r2SCAN gives Hf2NbO6 (No. 164) (-3% biaxial strain in the (0001) plane) a length of lattice vector a of 3.430 Å, a c of 9.091 Å, a mass density of 9.784 g/cc, an average nearest-neighbour interatomic distance of 2.131 Å, a shortest O nearest-neighbour distance of 2.127 Å and a maximum first-shell bond length around oxygen of 2.516 Å. HSE06@PBE gives CdGeSi2O7 (No. 5) a calculated E_g (direct) of 5.088 eV. PBE gives InGaZnO4 (No. 160) an average volume per atom of 12.2 Å³ per atom. PET-OMAD-S (machine-learned potential) gives CaMoS2Cl (No. 119) (+3% uniaxial strain along [100], other dimensions held) an energy difference ΔE with respect to the unstrained lattice of 5.426 meV/atom and a σ (uniaxial, tension positive) of 2.493 GPa. r²SCAN+rVV10 gives PbSnO2 (No. 36) (at 1.5 GPa) a directionally averaged hole effective mass (harmonic mean) of 1.083 m₀. PBE predicts that L12 MnPt3 (at 1.5 GPa) has a N(E) within ~0.2 eV of E_F of 0.813 states/eV per atom, an average Fermi velocity of 4.093 10⁵ m/s, a near-E_F spin polarization of 23.91 % and a maximum spin magnetic moment on a single atom of 3.797 Bohr magnetons. When MnPt3 (Pm-3m) at ambient pressure is measured, the ordered moment is 3.6 μB (for Mn, 77 K, neutron diffraction with magnetization). PBE gives MnTe (No. 194) (at 3 GPa) a mass density of 6.986 g/cc, an average nearest-neighbour interatomic distance of 2.805 Å and a shortest Mn–X distance (X any atom) of 2.805 Å. In the lab, MnTe (hexagonal, P63/mmc) at ambient pressure shows a density of 6 g/cm³ (298 K). PET-OMat-S (machine-learned potential) predicts that Au3Ag3Sn2 (No. 6) has a minimum optical phonon frequency ω_min at the Γ point (imaginary modes negative) of 36.60 cm⁻¹. r2SCAN predicts that WMo3O8 (P2/m) has a N(E) within ~0.4 eV of E_F of 0.363 states/eV per atom. PBE predicts that fcc Pd has a N(E) within ~0.2 eV of E_F of 2.231 states/eV per atom, an average Fermi velocity of 2.781 10⁵ m/s, a Hill-averaged shear modulus G_H of 43.60 GPa, a Hill Young's modulus E_H of 120.4 GPa, a single-crystal elastic constant C11 of 201.6 GPa and a single-crystal elastic constant C12 of 152.2 GPa. Experiment gives Pd (Fm-3m) a shear modulus of 43 GPa (polycrystal, coarse-grained, fully dense), a Young's modulus of 124 GPa (fcc), a C11 of 227 GPa (single crystal) and a C12 of 176 GPa (single crystal, 300 K). PBE+D3(BJ) predicts that PtSeTe (No. 156) has a θ_D^el of 239.8 K. PBEsol predicts that ZrTiSe4 (P2/m) (+1.5% biaxial strain in the (100) plane) has a N(E) within ~0.2 eV of E_F of 0.150 states/eV per atom. PBE predicts that Sc3AlN4 (C2/m) has a length of lattice vector a of 10.33 Å, a unit cell dimension b of 3.120 Å, a c of 5.427 Å, a mass density of 4.195 g/cc, an average nearest-neighbour interatomic distance of 2.175 Å and a β (conventional cell) of 99.53 deg. r2SCAN predicts that Al2ScInN4 (I-4m2) has a calculated E_g (direct) of 2.578 eV. PBE+D3(BJ) gives HfW2MoS8 (No. 187) a N(E) within ~0.4 eV of E_F of 0.103 states/eV per atom. EAM (force field) predicts that FePt4Co3 (No. 115) has an average volume per atom of 12.9 Å³ per atom. mBJ predicts that H-LaBO3 (No. 11) (+1% uniaxial strain along [001]) has a directionally averaged hole effective mass (harmonic mean) of 1.681 m₀. MACE-MPA-0 (machine-learned potential) gives Cs2TiCl6 (No. 225) a speed of sound (longitudinal, polycrystalline) of 2.093 km s⁻¹, a v_t (polycrystal) of 1.208 km s⁻¹ and a θ_D^el of 124.4 K. SevenNet-0 (machine-learned potential) gives Ba2TiNbO6 (No. 123) (-1% uniaxial strain along [100]) an energy difference ΔE with respect to the unstrained lattice of 0.946 meV/atom and a σ (uniaxial, tension positive) of -2.213 GPa. PBE+D3(BJ) gives InVSe4 (No. 31) (+1.6% biaxial strain in the (001) plane, other dimensions held) (remark: doubtful: the average over energy may be far from the value at the Fermi level itself, and can even change the other way) a N(E) within ~0.4 eV of E_F of 0.593 states/eV per atom. PBE predicts that GeSiO4 (C2221) (remark: doubtful: it includes the strain energy of another functional's geometry) has a ΔH_f of -2.10 eV atom⁻¹. GLLB-SC predicts that MgPb2S2Se (No. 44) (+1.5% biaxial strain in the (100) plane, other dimensions held) has a directionally averaged hole effective mass (harmonic mean) of 0.377 m₀. Stillinger-Weber (force field) predicts that Cd7S3Se2Te2 (Imm2) (+0.5% biaxial strain in the (010) plane) has an average volume per atom of 28.2 Å³ per atom. rVV10 predicts that CrBN2 (P-6m2) has a magnetic moment of 0.27 Bohr magnetons per atom.